Calculated properties

DFT-HSE06 run on CsHg2InSe4 [I222], (010) surface, 12.6 Å film finished: calculated smallest direct gap = 2.721 eV
DFT (LDA) run on rhombohedral ordered Cd0.5Zn0.5S0.75Se0.25 [R3m, No. 160], (11-20) surface plane, 4.0 Å film finished: calculated smallest direct gap = 2.512 eV
DFT-HSE06 run on B5SbAs4 [R3m] finished: calculated smallest direct gap = 2.476 eV
DFT-r2SCAN run on In3Ga2P5 [C2], (100) surface, 4.5 Å film (remark: doubtful: the gap is so narrow that the bands may be crossed or inverted) finished: calculated smallest direct gap = 0.140 eV
HISS run on orthorhombic-I zirconium dioxide, (010) surface plane, 5.0 Å film finished: calculated smallest direct gap = 6.018 eV; vs expt.: bulk ZrO2 (monoclinic, P21/c): smallest direct gap 5.3 eV (electron energy loss spectroscopy)
HSE06+D3(BJ) run on monoclinic ordered HfS1.6Se0.4 [C2/m, No. 12], two-dimensional (2D) nanosheet, 2 layers finished: calculated smallest direct gap = 1.879 eV
DFT-HSE06 run on monoclinic ordered Cd0.4Hg0.4Zn0.2S [Cm, No. 8], (010) surface plane, 8.1 Å film finished: calculated smallest direct gap = 2.233 eV
PBEsol+D3(BJ) run on orthorhombic SrLaAuSTe2 [Cmcm, No. 63], (010) surface plane, 14.4 Å film finished: calculated smallest direct gap = 0.802 eV